compound, space group, case, functional, result, experimental value
Zr3VC4, Pm-3m, +2% biaxial strain in the (110) plane, r²SCAN, theoretical density 6.182 g cm⁻³; average nearest-neighbor distance 2.311 Å; shortest Zr–neighbor distance in the first coordination shell 2.311 Å; longest center-to-vertex distance in the Zr coordination polyhedron 2.345 Å; relative change in the (110) interplanar spacing -0.969 %, -
Mo₃TaS₈, P6̄m2, -, PBE+D3(BJ), theoretical density 5.692 g cm⁻³; average nearest-neighbor distance 2.417 Å; length of lattice vector a 3.189 Å; c 24.02 Å; ⟨d⟩ from the Ta site to its 6 NNs 2.444 Å, -
MnTa2O6, P42/mnm, -, GGA-PBEsol, theoretical density 8.146 g cm⁻³; average nearest-neighbor distance 2.000 Å; length of lattice vector a 4.757 Å; c 9.238 Å; ⟨d⟩ from the Mn site to its 6 NNs 2.132 Å, "a = 4.773, c = 9.31 Å (trirutile); MnTa2O6 (tantalite, Pbcn): density 8.1 g/cm³"
ScGaAlN₃, Imm2, -, GGA-PBEsol, theoretical density 5.229 g cm⁻³; average nearest-neighbor distance 2.068 Å; length of lattice vector a 3.001 Å; unit cell dimension b 4.342 Å; c 8.953 Å; ⟨d⟩ from the Ga site to its 6 NNs 2.136 Å, -
AgSe, C2/c, -, LDA, theoretical density 7.722 g cm⁻³; average nearest-neighbor distance 2.527 Å; length of lattice vector a 6.429 Å; unit cell dimension b 4.105 Å; c 6.415 Å; conventional unit cell angle β 108.4 °, -
antiperovskite Cu₃PdN, -, +3% biaxial strain in the (110) plane, GGA-PBE, theoretical density 8.507 g cm⁻³; average nearest-neighbor distance 2.104 Å; shortest N–neighbor distance in the first coordination shell 1.948 Å; longest center-to-vertex distance in the N coordination polyhedron 2.003 Å; relative change in the (110) interplanar spacing -2.736 %, -
ordered Ta₀.₂₅Nb₀.₇₅P, Cc, Cc order with 50% unlike pairs, r²SCAN, theoretical density 7.626 g cm⁻³; average nearest-neighbor distance 2.534 Å; length of lattice vector a 9.429 Å; unit cell dimension b 9.429 Å; c 6.185 Å; conventional unit cell angle β 112.4 °, -
Ge₂HfSnO₆, P4/mmm, -, GGA-PBE, theoretical density 6.603 g cm⁻³; average nearest-neighbor distance 2.196 Å; length of lattice vector a 4.089 Å; c 8.100 Å; ⟨d⟩ from the Sn site to its 6 NNs 2.033 Å, -
Hg3ZnTe4, Cmmm, -, r²SCAN, theoretical density 8.806 g cm⁻³; average nearest-neighbor distance 2.868 Å; length of lattice vector a 8.562 Å; unit cell dimension b 12.14 Å; c 4.272 Å; ⟨d⟩ from the Hg site to its 6 NNs 3.070 Å, -
NaBaZrBiO6, P42/mmc, -, GGA-PBE, theoretical density 6.194 g cm⁻³; average nearest-neighbor distance 2.268 Å; length of lattice vector a 5.949 Å; c 8.433 Å, -
SbNbO₄, P2₁/c, -, GGA-PBEsol, theoretical density 5.724 g cm⁻³; average nearest-neighbor distance 1.936 Å; length of lattice vector a 7.557 Å; unit cell dimension b 5.372 Å; c 8.096 Å; conventional unit cell angle β 100.3 °, "SbNbO4 (stibiocolumbite, Pna21): density 5.728 g/cm³ (calculated from X-ray cell)"
ZnCuOS, Pmmm, -, GGA-PBE, theoretical density 4.952 g cm⁻³; average nearest-neighbor distance 2.135 Å; length of lattice vector a 3.384 Å; unit cell dimension b 3.650 Å; c 4.804 Å; ⟨d⟩ from the Zn site to its 8 NNs 2.713 Å, -
In2Si2O7, C2/m, -, GGA-PBE, theoretical density 4.843 g cm⁻³; average nearest-neighbor distance 1.732 Å; length of lattice vector a 6.720 Å; unit cell dimension b 8.746 Å; c 4.763 Å; conventional unit cell angle β 103.0 °, "density 5112 kg/m³, a = 6.626, b = 8.604, c = 4.707 Å (single crystal, 300 K, single-crystal X-ray diffraction, on the paper's own axes)"
ZrN, P6̄m2, -, GGA-PBEsol, theoretical density 7.230 g cm⁻³; average nearest-neighbor distance 2.304 Å; length of lattice vector a 3.106 Å; c 2.893 Å; minimum nearest-neighbour distance for Zr 2.304 Å, "ZrN (fcc, Fm-3m): density 7.09 g/cm³"
WReS2Se2, P-6m2, -, r²SCAN+D3(BJ), theoretical density 8.408 g cm⁻³; average nearest-neighbor distance 2.457 Å; length of lattice vector a 3.293 Å; c 12.45 Å; ⟨d⟩ from the W site to its 6 NNs 2.529 Å, -
Fe, Fm-3m, -, GGA-PBEsol, theoretical density 9.356 g cm⁻³; average nearest-neighbor distance 2.411 Å; length of lattice vector a 3.410 Å; minimum nearest-neighbour distance for Fe 2.411 Å, "a = 3.591 Å (γ, fcc, 295 K); Fe (Im-3m): density 7.86 g/cm³ (pure)"
Li₃AlN₂, I4₁/amd, -, GGA-PBEsol, theoretical density 2.044 g cm⁻³; average nearest-neighbor distance 1.885 Å; length of lattice vector a 7.036 Å; ⟨d⟩ from the Al site to its 2 NNs 1.776 Å, "Li3AlN2 (antifluorite type, Ia-3): density 2.33 g/cm³"
RuCu₂, Fm3̄m, -, GGA-PBE, theoretical density 7.985 g cm⁻³; average nearest-neighbor distance 2.488 Å; length of lattice vector a 5.747 Å; ⟨d⟩ from the Ru site to its 8 NNs 2.488 Å, -
ordered CdS₀.₂₅Se₀.₇₅, P2/m, at 6 GPa, rev-vdW-DF2, theoretical density 7.151 g cm⁻³; average nearest-neighbor distance 2.715 Å; ⟨d⟩ from the Cd site to its 5 NNs 2.744 Å, -
CdZnSSe, P6̄m2, -, rev-vdW-DF2, theoretical density 4.540 g cm⁻³; average nearest-neighbor distance 2.475 Å; length of lattice vector a 4.139 Å; c 14.24 Å; ⟨d⟩ from the Cd site to its 3 NNs 2.467 Å, -
Co₂ZrSi₆, Immm, -, GGA-PBEsol, theoretical density 4.961 g cm⁻³; average nearest-neighbor distance 2.368 Å; length of lattice vector a 3.754 Å; unit cell dimension b 6.718 Å; c 10.02 Å; ⟨d⟩ from the Zr site to its 8 NNs 2.743 Å, -
Hg₄SeTe₂S, P1, -, GGA-PBEsol, theoretical density 7.877 g cm⁻³; average nearest-neighbor distance 2.649 Å; length of lattice vector a 7.664 Å; unit cell dimension b 7.669 Å; c 8.885 Å, -
BiTaO4, I41/a, -, GGA-PBEsol, theoretical density 9.539 g cm⁻³; average nearest-neighbor distance 1.973 Å; length of lattice vector a 5.311 Å; c 11.20 Å; minimum nearest-neighbour distance for Bi 2.423 Å, BiTaO4 (phase not stated): density 9.149 g/cm³ (from XRD lattice parameters)
NaO₃Cl, P2₁/m, -, GGA-PBEsol, theoretical density 2.538 g cm⁻³; average nearest-neighbor distance 1.689 Å; length of lattice vector a 4.174 Å; unit cell dimension b 5.366 Å; c 6.463 Å; conventional unit cell angle β 105.9 °, "NaO3Cl (cubic, P213): density 2.485 g/cm³ (single crystal, 298 K)"